DFT results

1. scandium monoselenide (space group P6_3/mmc, #194): PET-MAD-S 1.6 (machine-learned potential) atomic volume 21 Å3/atom; vs experimental value: ScSe (Fm-3m): volume = 20.09 Å³/atom (diffraction)